DFT results

crystal, symmetry, case, functional, remark, result, measured
LiPd2Be15, "P3m1, #156", -, r²SCAN, -, "resistivity at 300 K of a square wire 8 nm wide in r2SCAN, with any correction for spin-orbit coupling 30.2 μΩ cm; Drude lifetime of the electrons at 300 K in r2SCAN, with any correction for spin-orbit coupling 23.0 fs; phonon-limited resistivity at 77 K by Ziman's formula in r2SCAN, with any correction for spin-orbit coupling 0.65 μΩ cm; plasma energy in r2SCAN, with any correction for spin-orbit coupling 3.74 eV; rise of the phonon-limited resistivity with temperature at 300 K 0.513 % per K; ratio of the highest to the lowest resistivity by direction in r2SCAN, with any correction for spin-orbit coupling 2.40", -
ScMgRuB6, "Pbam, #55", -, r2SCAN+rVV10, -, density 4.67 g/cm³; energy above competing phases -28 meV/atom; cohesive energy 6.19 eV/atom; states at Fermi level 0.12 per eV per atom, -
Nb2Mo, "I4/mmm, #139", -, r²SCAN, -, formation energy -0.10 eV per atom, -
BeSiN2, P-42c, -, r²SCAN, -, bulk modulus 243 GPa, -
NaZn2ScO4, "R-3m, #166", temperature: 300, r²SCAN, -, lattice thermal conductivity along c at 300 K by the Boltzmann equation in r2SCAN 6.84 W/(m K), -
Mg4HfN4, "P2/m, #10", -, r²SCAN, -, bulk modulus 135 GPa, -
(110)-oriented tetragonal iron disilicide surface, -, -, r²SCAN, -, work function 4.96 eV, "FeSi2 (Cmce): work function = 4.7 eV (film, ultraviolet photoelectron spectroscopy)"
MgNiTiO(PO4)2, "Pnma, #62", -, Boltzmann equation in r2SCAN+U, without scattering by spins, mean lattice thermal conductivity in r2SCAN+U at 300 K 2.10 W/(m K), -
CoGa4, "R-3m, #166", -, r²SCAN, -, formation energy -0.07 eV per atom, -
Ni6PtO8, "Fm-3m, #225", -, r2SCAN+U+rVV10, -, largest atomic moment 1.67 μB; magnetisation 0.00 T; lead of parallel spins over the best other order -101 meV per magnetic atom, -
Mn3FeNi6, "Cm, #8", -, r²SCAN, -, volume 11.7 Å³ per atom, -
SnBi3Sb6, "R3m, #160", -, r²SCAN, -, "resistivity times mean free path 37.1 10⁻¹⁶ Ω m²; resistivity times mean free path, along the best axis 32.5 10⁻¹⁶ Ω m²; resistivity times mean free path, along the worst axis 51.9 10⁻¹⁶ Ω m²; spin polarisation of the current, negative for the minority spin 0.00 %", -
(210)-oriented BiIrTe surface, "P2_13, #198", -, r2SCAN+rVV10, -, surface energy 1.17 J/m², -
bismuth sulfide (Bi2S3), "P-3m1, #164", -, r2SCAN+rVV10, -, net magnetic moment 0.00 μB per atom, -
Zn2Ga3N4, "Amm2, #38", -, r²SCAN, -, net magnetic moment 0.00 μB per atom, -
SnI2, P42/mnm, -, HSE, -, calculated least direct gap 2.09 eV, "SnI2 (layered 2H-PbI2 type (1T) monolayer, P-3m1): band gap = 2.9 eV (monolayer, film, scanning tunnelling spectroscopy)"
Te3Se3, "R3, #146", -, r2SCANh, -, net magnetic moment 0.00 μB per atom, -
lithium lutetium fluoride (LiLuF4), "I4_1/a, #88", -, HSE, -, calculated least direct gap 10.12 eV, "band gap = 10.4 eV (scheelite, single crystal)"
copper aluminum ditelluride (CuAlTe2), "I-42d, #122", -, HSE06 with spin-orbit coupling, -, overall share of the valence edge's spins on one axis in HSE06 50 %; spin splitting at the conduction edge in HSE06 0.000 meV; linear coefficient of the conduction edge's spin splitting in HSE06 0.03 eV Å; share of Rashba's pattern in the conduction edge's spins in HSE06 0.00 %; valley splitting of the valence edge in HSE06 0.000 meV; excess of the least direct gap over the band gap with spin-orbit coupling in HSE06 0.00 eV, -
(21-3)-oriented ordered Hg0.5Cd1.5InAsS2 surface, "Pm, #6", -, r²SCAN, -, surface energy 0.47 J/m², -
In2TiMoO8, "P2, #3", -, "a learned potential, on a structure that the potential relaxed and DFT didn't", -, "volume by a learned potential, on a structure that it relaxed and DFT didn't 11.45 Å³ per atom; formation energy by a learned potential, on a structure that it relaxed and DFT didn't -2.275 eV per atom; energy above rivals by a learned potential, on a structure that it relaxed and DFT didn't -6 meV per atom", -
SmBiTe, "P4/nmm, #129", -, r²SCAN, -, volume 30.9 Å³ per atom, -
ordered CuBSe0.5S1.5, "C2, #5", -, r²SCAN, -, static dielectric constant 9.3, -
Ni7O8, Cmmm, -, r2SCAN+U, -, volume 9.5 Å³ per atom, -